Computed values

LDA predicts that monoclinic Mo₂S₃ (space group P2₁/m, monoclinic) has a V/N of 16 A^3/atom. When it is measured, the volume is 16.48 Å³/atom (diffraction).
optB86b-vdW predicts that cubic CdF₂ has a V/N of 13 A^3/atom. Measurements on it find a volume of 13.03 Å³/atom (diffraction).
r2SCAN+D3 predicts that tetragonal LaCoGe₃ (space group I4mm, tetragonal) has a V/N of 18 A^3/atom. As measured, LaCoGe3 (I4mm) has a volume of 18.67 Å³/atom (diffraction).
optB86b-vdW gives Cs₂AgBiCl₆ double perovskite (space group Fm3̄m, cubic) a V/N of 31 A^3/atom. Measurements on it find a volume of 31.43 Å³/atom (293 K, diffraction).
r²SCAN predicts that hexagonal CuH (space group P6₃mc, hexagonal) has a V/N of 8 A^3/atom. In experiments on it, the volume is 8.36 Å³/atom (diffraction).
r2SCANh gives ilmenite (FeTiO₃) a V/N of 10 A^3/atom. Measurements on it find a volume of 10.53 Å³/atom (diffraction).
SCAN gives α-quartz GeO₂ a V/N of 13 A^3/atom. Measurements on it find a volume of 13.54 Å³/atom (298 K, diffraction).
revTPSS predicts that orthorhombic PbBiO₂Cl (space group Cmcm, orthorhombic) has a V/N of 20 A^3/atom. Experiment gives it a volume of 19.49 Å³/atom (diffraction).